Cs2AcBr5 (Pnma) / HSEsol / volume 39.0 Å³ per atom
lithium hexafluorotantalate (LiTaF₆) (P4₂/m) / r2SCAN / bulk modulus 8 GPa
Fe₃Ge₂Ni₃ (R3m) / r2SCAN / volume 11.7 Å³ per atom
Chevrel-phase lead molybdenum sulfide / r2SCAN / density 5.97 g/cm³ / energy above competing phases -14 meV/atom / cohesive energy 4.79 eV/atom / states at Fermi level 0.45 per eV per atom [observed: density = 6.18 g/cm³ (Chevrel)]
MgMn₂Te₃ (P6₃/mcm) / r2SCAN+rVV10 / largest altermagnetic splitting 0.87 eV / mean altermagnetic splitting 0.152 eV / lead of the best altermagnetic order over the best other 8.6 meV per magnetic atom
Li₂Ni₃O₈Ru (R3̄) / r2SCAN+U / volume 10.0 Å³ per atom
Ge₂Ir₂Th (P4/nmm) / r2SCAN / shear modulus 70 GPa
tetradymite-type Sb₂SeTe₂ / r2SCAN+rVV10 / volume 31.1 Å³ per atom [observed: volume = 30.32 Å³/atom (302 K, diffraction)]
K2FeAuF6 (I4/mmm) / r2SCAN+U / net moment 0.00 μB per atom
CrMnO₇Y₂ (Imma) / r2SCAN+U / largest atomic moment 2.74 μB / magnetisation 0.48 T / lead of parallel spins over the best other order 11 meV per magnetic atom
(C₃H₃N₃)₂(I₂) (P1̄) / r2SCAN+D4 / density 2.37 g/cm³ / energy above competing phases 429 meV/atom
lithium manganese phosphate (LiMnPO₄) (Cmcm), element: Li / r2SCAN+U / energy above rivals once emptied of Li -47 meV per atom
MoNiP (Pnma) / PBE / net moment 0.00 μB per atom
AlAs₂K₂Na (Ibam) / r2SCAN / density 2.84 g/cm³ / energy above competing phases -62 meV/atom / cohesive energy 2.75 eV/atom [observed: density = 2.85 g/cm³ (orthorhombic, X-ray density)]
CoMg₅O₆ (C2/m), double counting: following, kelvin: 600 / PBEsol+DMFT at 600 K / magnetic ions' share of the states at the poorer edge of the gap by DMFT, taken as 0 if there is no gap or a wide band sets it 84 % / mean lasting moment of the Co atoms by DMFT 2.9 μB
AuOTl (Cmmm) / rev-vdW-DF2 / density 8.08 g/cm³ / energy above competing phases 199 meV/atom